Calculated properties

formula; symmetry; theory; mean atomic volume [Å³/atom]; experiment
BeHg2Zn2Te5; R3m; PET-MAD-S 1.6+D3(BJ) (machine-learned potential); 29.5; -
magnesium tin nitride (MgSnN2); P3m1; PBE+D3; 14.6; -
Mo2Co2Ni; I4/mmm; DFT-PBEsol; 12.3; -
Al2AsP; P-4m2; DFT-PBE; 22.2; -
TaWGe2Si2; C2/m; DFT-PBE; 15.1; -
Mg4CoNi; C222; MACE-MPA-0 (machine-learned potential); 17.3; -
delta-gallium selenide; -; r²SCAN+D3(BJ); 24.5; volume = 24.41 Å³/atom (diffraction)
NaMnP; P4/nmm; DFT-PBEsol; 16.1; -
MgZnO2; Cm; rigid-ion Morse (force field); 11.8; -
CoCrSi2; P21; DFT-PBE; 11.6; -
HfTaNbC3; Imm2; DFT-PBEsol; 11.3; -
half-Heusler MgAuSn; F-43m; DFT-PBE; 23.0; volume = 21.95 Å³/atom (diffraction)
Mg5ZnO6; P31m; rigid-ion Morse (force field); 12.0; -
alpha-tantalum; -; DFT-r2SCAN; 18.1; volume = 18.01 Å³/atom (diffraction)
Na2TaBiO6; P4/mmm; MACE-MPA-0 (machine-learned potential); 13.7; -
GeSc2Se2Te2; Imm2; PET-MAD-S 1.6 (machine-learned potential); 26.8; -